First-principles data

[HSEsol] Na4LiBr5 in I4/mmm, -1% uniaxial strain along [001]: theoretical lowest direct band-gap energy E_dir = 5.124 eV
[GGA-PBEsol] monoclinic gallium(III) selenide, biaxial ε_∥ = -0.75%, (001) plane: theoretical lowest direct band-gap energy E_dir = 1.057 eV [observed: unstrained Ga2Se3 (Cc): band gap = 2.28 eV (optical absorption edge)]
[r²SCAN] LiPS₃ in No. 12, uniaxial strain ε = +2% along [010]: theoretical lowest direct band-gap energy E_dir = 2.446 eV
[PBE0] MoWS₂Se₂ in No. 6, uniaxial strain ε = +3% along [100]: theoretical lowest direct band-gap energy E_dir = 2.718 eV [observed: MoWS2Se2 (alloy, P63/mmc): optical gap = 1.74 eV (nanostructure, UV-Vis absorbance)]
[WC] SiGe in No. 156, uniaxial strain ε = -0.5% along [1-100]: theoretical lowest direct band-gap energy E_dir = 0.568 eV
[HSE06@PBE] HfS₃ (hafnium trisulfide) in No. 11, -3% strain along the [001] axis, no transverse cell relaxation: theoretical lowest direct band-gap energy E_dir = 1.982 eV [observed: HfS3 (monoclinic ZrSe3-type, P21/m): smallest direct gap = 2.3 eV (nanostructure, UV-vis-NIR absorption)]
[GGA-PBEsol] MgZn3O4 in Cm, +3% uniaxial strain along [001], other dimensions held: theoretical lowest direct band-gap energy E_dir = 1.077 eV [observed: Mg0.25Zn0.75O (alloy, wurtzite, P63mc): band gap = 3.8 eV (film, 300 K, optical absorption)]
[GW (G0W0 from LDA)] layered hexagonal aluminum nitride: theoretical lowest direct band-gap energy E_dir = 4.819 eV [observed: AlN (F-43m): smallest direct gap = 5.93 eV (film, spectroscopic ellipsometry)]
[r²SCAN] GeHf₂O₆ in No. 21: theoretical lowest direct band-gap energy E_dir = 5.085 eV
[rev-vdW-DF2] W₂SSe₃ in No. 156: theoretical lowest direct band-gap energy E_dir = 1.218 eV
[GW (G0W0 from PBEsol)] ferroelectric orthorhombic hafnium oxide: theoretical lowest direct band-gap energy E_dir = 6.407 eV [observed: HfO2 (phase not stated): smallest direct gap = 5.9 eV]
[r²SCAN] Mg₆SiO₈ in No. 186: theoretical lowest direct band-gap energy E_dir = 1.201 eV